MACE-MPA-0 (machine-learned potential) run on 4H-Ge (P6_3/mmc, hexagonal) finished: volume = 23.5 Å³ per atom; vs lab value: Ge (Fd-3m): volume = 22.63 Å³/atom (diffraction)